[r2SCAN] intermetallic MoPtCo in Cmmm: density of states N(E) averaged over approximately EF ± 0.2 eV = 1.047 states/eV per atom
[r2SCAN] La2Cu2AlGa5 in Amm2, -2.4% uniaxial strain along [001]: density of states N(E) averaged over approximately EF ± 0.2 eV = 0.363 states/eV per atom, energy relative to the unstrained structure = 3.159 meV/atom, σ (uniaxial, tension positive) = -1.985 GPa
[PBEsol] intermetallic Ru2CuAl in P4/mmm: density of states N(E) averaged over approximately EF ± 0.2 eV = 0.831 states/eV per atom, avg. Fermi velocity vF = 3.878 10⁵ m/s, polycrystalline shear modulus in the Voigt-Reuss-Hill approximation = 110.4 GPa, VRH Young's modulus = 286.1 GPa, elastic tensor component C11 = 433.1 GPa, elastic tensor component C12 = 73.29 GPa
[r2SCAN+SOC] intermetallic Ba4Mg3Li in P4/mmm: density of states N(E) averaged over approximately EF ± 0.2 eV = 0.951 states/eV per atom
[WC] intermetallic PtPdHgIn in Pmmm, 16 GPa: density of states N(E) averaged over approximately EF ± 0.2 eV = 0.409 states/eV per atom, avg. Fermi velocity vF = 6.968 10⁵ m/s
[HSE12s+SOC] Hf2S in P63/mmc, -2.4% uniaxial strain along [1-100], other dimensions held (remark: doubtful): density of states N(E) averaged over approximately EF ± 0.2 eV = 0.381 states/eV per atom
[r2SCAN] Sc2Ni2Zn in Immm: density of states N(E) averaged over approximately EF ± 0.2 eV = 0.599 states/eV per atom
[WC] MnTe (manganese telluride) in P63/mmc, (0001) plane strained biaxially by +2%: density of states N(E) averaged over approximately EF ± 0.2 eV = 0.392 states/eV per atom, avg. Fermi velocity vF = 2.883 10⁵ m/s, maximum atom-resolved spin moment = 3.873 Bohr magnetons [measured: unstrained MnTe (hexagonal NiAs type, P63/mmc): ordered moment 4.8 μB (for Mn, neutron diffraction)]
[r2SCAN-L] Ta8V in I4/mmm: density of states N(E) averaged over approximately EF ± 0.2 eV = 1.385 states/eV per atom
[r2SCAN] CuZnS2 (copper zinc sulfide) in P3m1: density of states N(E) averaged over approximately EF ± 0.2 eV = 0.474 states/eV per atom, avg. Fermi velocity vF = 3.946 10⁵ m/s
[PBEsol] AuAgRhY3Mg3 in P-6: density of states N(E) averaged over approximately EF ± 0.2 eV = 0.839 states/eV per atom
[LDA] intermetallic Mo2IrPt5 in Amm2: density of states N(E) averaged over approximately EF ± 0.2 eV = 0.814 states/eV per atom
[LDA] SrPd2AsP3 in Imm2: density of states N(E) averaged over approximately EF ± 0.2 eV = 0.192 states/eV per atom
[r2SCAN] intermetallic ScAg5 in C2/m: density of states N(E) averaged over approximately EF ± 0.2 eV = 0.454 states/eV per atom
[LDA] TaPt2Cu in P4/mmm: density of states N(E) averaged over approximately EF ± 0.2 eV = 0.575 states/eV per atom, avg. Fermi velocity vF = 5.106 10⁵ m/s
[r2SCAN+D3(BJ)] intermetallic Cu3Al5 in C2/m: density of states N(E) averaged over approximately EF ± 0.2 eV = 0.310 states/eV per atom
[rev-vdW-DF2] NiO (nickel oxide) in I4/m, keeping the SnO lattice: density of states N(E) averaged over approximately EF ± 0.2 eV = 1.254 states/eV per atom, spin polarization near EF = -35.28 %, maximum atom-resolved spin moment = 1.165 Bohr magnetons [measured: unstrained NiO (NaCl type): ordered moment 1.8 μB (for Ni, low temperature, neutron diffraction)]
[HSE06] NiCo6Ge (nickel cobalt germanide) in P-6m2, (0001) plane strained biaxially by -1.5% (remark: doubtful: the run may have ended in a false, metastable or unconverged electronic or spin state): density of states N(E) averaged over approximately EF ± 0.2 eV = 0.312 states/eV per atom, spin polarization near EF = -24.56 %, maximum atom-resolved spin moment = 1.990 Bohr magnetons
[HSE06] Ti2NbSi2C5 in P3m1: density of states N(E) averaged over approximately EF ± 0.2 eV = 0.294 states/eV per atom
[r2SCAN] Sc2AsTe in R-3m: density of states N(E) averaged over approximately EF ± 0.2 eV = 0.466 states/eV per atom, avg. Fermi velocity vF = 4.663 10⁵ m/s
[r2SCAN] intermetallic Fe3CoPd4 in C2/m: density of states N(E) averaged over approximately EF ± 0.2 eV = 0.486 states/eV per atom, spin polarization near EF = -47.30 %, maximum atom-resolved spin moment = 3.233 Bohr magnetons
[HSE12s] intermetallic ScPtCuAl in F-43m: density of states N(E) averaged over approximately EF ± 0.2 eV = 0.386 states/eV per atom, avg. Fermi velocity vF = 6.846 10⁵ m/s
[SCAN] Al2In2NAs3 in Amm2 (remark: doubtful: the average over energy may be far from the value at the Fermi level itself, and can even change the other way): density of states N(E) averaged over approximately EF ± 0.2 eV = 0.102 states/eV per atom
[MVS] ordered Ga0.5In1.5NSb in Pm: density of states N(E) averaged over approximately EF ± 0.2 eV = 0.273 states/eV per atom